Simulation summary

- CuAl(101) slab (P4/mmm), film 10.7 angstroms in thickness: LDA theoretical electronic band gap 0.00 eV [measured: bulk CuAl (body-centered orthorhombic): band gap = 0 eV (metallic, no gap)]
- SnSiO4 (Cmmm): PBE B0 222 GPa
- CuGaSe2 (P-4m2), Zn substituting for Ga, 1 in 8: PET-OMAD-S (machine-learned potential) energy of substitution -0.04 eV
- Na4SnS4 (sodium tetrathiostannate) (P-42_1c), (001) surface plane, film 10.4 angstroms in thickness: PBEsol surface energy 0.39 J/m^2
- Ga2SeS (P-3m1), sheet, 1 layer: PBE+D3(BJ) theoretical electronic band gap 2.25 eV
- C (carbon), substitutional N impurity in a sheet, doped with 3.12% nitrogen: PBE work function 3.43 eV
- SnGeSi (P3m1), As at the Ge position (next to 1 Ge and 3 Sn), 1 out of 8: r²SCAN (remark: doubtful) DOS near EF (about ±0.4 eV) 0.145 states/eV per atom
- B20 nickel monosilicide(110) slab (P2_13), film 9.5 angstroms in thickness: PBEsol work function 4.78 eV [measured: NiSi (Pnma): work function = 4.82 eV]
- Pb2SeTe(11-20) slab (R-3m), film 4.5 angstroms in thickness: PBEsol E_vac − E_VBM 4.77 eV
- MoTe2 (Pa-3), (001) surface, 13.5 Å film: PBE (remark: doubtful: the cells may differ in a second way, such as a distortion that only some of them made, so their differences needn't come from the stated change) mean nearest-neighbor separation 2.685 Å, slab thickness between the outermost nuclei 11.22 Å, min. internuclear distance 2.642 Å
- AlScGaInO6 (R3): MACE-MPA-0 (machine-learned potential) Debye temperature from elastic constants 581.7 K
- GaIn5N6(10-10) slab (P31m), film 15.6 angstroms in thickness: optB88-vdW E_vac − E_VBM 5.50 eV
- BiYNa(100) slab (I4/mmm), film 9.0 angstroms in thickness: PBE mean nearest-neighbor separation 3.174 Å, slab thickness between the outermost nuclei 8.401 Å, min. internuclear distance 2.999 Å
- r-boron nitride, sheet, 2-layer stack: PBE0@PBE theoretical min. direct gap 6.683 eV [measured: BN (hexagonal (layered), P63/mmc): smallest direct gap = 6.42 eV (film, 300 K, photocurrent excitation spectroscopy)]
- TiHfN(100) slab (Pmn2_1), film 6.2 angstroms in thickness: PBEsol work function 3.26 eV
- MoCrBiAgO8 (I-4): rVV10+U reciprocal of the direction-averaged inverse hole effective mass 5.091 m0, AgBiCr2O8–AgBiMo2O8 mixing energy (I-4 endmembers as reference) -3.291 meV per atom
- Rb3As (rubidium arsenide) (P6_3/mmc), Si at the As position, 1 out of 6: SevenNet-0 (machine-learned potential) energy of substitution 2.18 eV
- Sn2SSe(100) slab (Pmn2_1), film 8.2 angstroms in thickness: PBE surface energy 0.31 J/m^2
- MoTiSi (Ima2): r²SCAN a-axis length 4.949 Å, unit cell dimension b 6.018 Å, c 5.958 Å
- PdAsSe, (110) film, thickness ~9 Å, Te replacing the outermost Se atoms: r²SCAN work function 4.81 eV
- ScPb2NbO6 (Amm2): HSE06 theoretical maximum bandgap in the neighbourhood of the Fermi energy 3.752 eV, theoretical occupied-unoccupied gap 3.752 eV [measured: ScPb2NbO6 (alloy, Pm-3m): band gap = 3.2 eV (optical absorption edge)]
- Al6WTi (C2/m): BLYP DOS near EF (about ±0.4 eV) 0.299 states/eV per atom
- TaReSi4 (C2/m): PBE E_f -0.38 eV/atom
- rock-salt GaN (Fm-3m), neutral O interstitial, 32-atom cell, Ga-rich: PBE defect formation energy 0.82 eV